How well do first-principles methods describe KGaAs2O7 (P-1)?

Volume
- calculated, r2SCAN: 13.86 Å³/atom
- measured: 13.77 Å³/atom (293 K, diffraction)

Density
- calculated, r2SCAN: 4.03 g/cm³
- measured: 4.065 g/cm³ (triclinic, calculated from X-ray cell)